Computed values

BaFeNiP2 (space group F222) by MGGAC => magnetic moment per atom 0.00 μB per atom
monoclinic Cd5Hg2STe6 (space group Cm, No. 8), +2.4% (001) biaxial strain by HSE06 hybrid DFT => atomic volume 34.4 Å^3/atom
orthorhombic Sc2Se2Te (space group Immm, No. 71), +0.5% (001) biaxial strain by HSE06 hybrid DFT => calculated energy gap 1.50 eV
triclinic RbKC2 (space group P-1, No. 2) by HSE06 hybrid DFT => energy relative to the Pmmn ordering 19.27 meV/atom
hexagonal Au5Zn (space group P-62m, No. 189) by SevenNet-l3i5 (machine-learned potential) => E_form -0.09 eV per atom
Ca3ZnO (space group Pm-3m), +1% biaxial strain in the (110) plane by BEEF-vdW => atomic volume 23.5 Å^3/atom
Zr2TiVS8 (space group P-3m1) by r2SCAN+D3(BJ) => unit-cell parameter a 3.520 angstrom, c-axis length 22.87 angstrom, ρ 3.639 g/cm^3, average nearest-neighbor distance ⟨dNN⟩ 2.481 angstrom
Pt2NiIrAl6 (space group P3m1) by MACE-MPA-0 (machine-learned potential) => atomic volume 15.7 Å^3/atom
trigonal CsRbPtC2 (space group P3m1, No. 156) by GGA-PBEsol => E_form -0.03 eV per atom
monoclinic Ba2Li2HfS5 (space group C2/m, No. 12) by PET-MAD-S 1.6 (machine-learned potential) => Voigt–Reuss–Hill shear modulus 28.58 GPa, Hill Young's modulus EH 71.14 GPa, Voigt-Reuss-Hill Poisson ratio ν_VRH 0.244, longitudinal wave velocity of the polycrystalline aggregate 4.355 km s⁻¹, isotropic aggregate VS 2.533 km s⁻¹, Debye temperature derived from elastic moduli 292.6 K
tetragonal BaScGeF (space group P4/nmm, No. 129) by GGA-PBEsol => lowest ω_opt(Γ) (< 0 if imaginary) 55.27 cm^-1
CdGa2AsPO7 (space group R3) by sX-LDA => calculated energy gap 3.36 eV
orthorhombic Ag2CdSiSe4 (space group Pmn21, No. 31) by DFT-LDA (remark: doubtful: the gap is so narrow that the bands may be inverted) => electron effective mass m* 0.06 m0
ScZrP2 (space group Fd-3m) by BLYP => near-Fermi-level density of states (DOS, window half-width ≈ 0.4 eV) 0.377 states/eV per atom
NbS2 (space group R-3m), -1% uniaxial strain along [11-20] by r2SCAN+rVV10 => near-Fermi-level density of states (DOS, window half-width ≈ 0.2 eV) 0.599 states/eV per atom, ⟨vF⟩ 4.443 10⁵ m/s, strain energy Es 0.868 meV/atom, uniaxial stress (tension positive) -1.399 GPa
layered LiCrO2 (space group R-3m), +1.6% uniaxial strain along [0001] by GGA-PBEsol (remark: not the ground state) => lowest ω_opt(Γ) (< 0 if imaginary) 214.2 cm^-1
orthorhombic Ni2CuIn (space group Pmmn, No. 59) by mBEEF => near-Fermi-level density of states (DOS, window half-width ≈ 0.2 eV) 0.455 states/eV per atom
tetragonal Ni4GeSi (space group P4/mmm, No. 123) by PET-OMat-S (machine-learned potential) => atomic volume 13.0 Å^3/atom
monoclinic GeAsS3 (space group C2/m, No. 12) by evGW0@r2SCAN (remark: doubtful) => imaginary part of the refractive index at 589 nm 0.000
MgSbTe2I (space group C2/m) by r2SCAN+D3(BJ) => calculated minimum direct band gap 1.565 eV
monoclinic Y3Al3In2N8 (space group P2/m, No. 10), cell parameters taken from Y3Sc3In2N8 by LAK => hole conductivity effective mass (directional harmonic mean) 0.704 m0
tetragonal Y2AsBi (space group P4/mmm, No. 123) by MS1 => atomic volume 28.1 Å^3/atom
rhombohedral P4S3 (space group R-3m, No. 166) by r2SCAN+D3(BJ) => atomic volume 17.8 Å^3/atom; vs measured: P4S3 (Pnma): volume 24.29 Å³/atom (diffraction)
Cd3Hg4S3Se4 (space group R3m) by r2SCAN meta-GGA => ρ 8.234 g/cm^3, average nearest-neighbor distance ⟨dNN⟩ 2.797 angstrom, unit-cell parameter a 3.971 angstrom, c-axis length 68.74 angstrom, average of the 6 shortest interatomic distances from the Hg site 2.846 angstrom
monoclinic In4Se5S3 (space group Cm, No. 8), Cm-ordered, unlike-pair fraction 33% by HSE06+D3 => calculated energy gap 1.02 eV
C16H24F4CuN2 (space group C2) by N12 => magnetic moment per atom 0.02 μB per atom
monoclinic Ag2C2N2SeS (space group Pm, No. 6) by HLE16 => electron effective mass m* 0.92 m0
trigonal NiCu5 (space group P-3m1, No. 164) by GGA-PBEsol => near-Fermi-level density of states (DOS, window half-width ≈ 0.2 eV) 0.453 states/eV per atom, spin polarization near the Fermi level -7.57 %, largest local magnetic moment (spin contribution) 0.193 μ_B
cubic Se (space group Pm-3m, No. 221) by WC => atomic volume 21.7 Å^3/atom; vs measured: Se (P21/c): volume 29.81 Å³/atom (299 K, diffraction)
WV2C (space group Cmcm) by r2SCAN meta-GGA => ρ 10.93 g/cm^3, average nearest-neighbor distance ⟨dNN⟩ 2.209 angstrom, unit-cell parameter a 3.025 angstrom, cell parameter along the b axis 8.668 angstrom, c-axis length 6.899 angstrom, average of the 15 shortest interatomic distances from the W site 2.720 angstrom
Ta2MoS4Se2 (space group P-6m2), -3% biaxial strain in the (0001) plane by TM => near-Fermi-level density of states (DOS, window half-width ≈ 0.2 eV) 0.548 states/eV per atom
orthorhombic Ir2Co3PtAl2 (space group Pmmm, No. 47), +1% (001) biaxial strain by HISS => near-Fermi-level density of states (DOS, window half-width ≈ 0.2 eV) 0.228 states/eV per atom, spin polarization near the Fermi level -23.38 %, largest local magnetic moment (spin contribution) 2.185 μ_B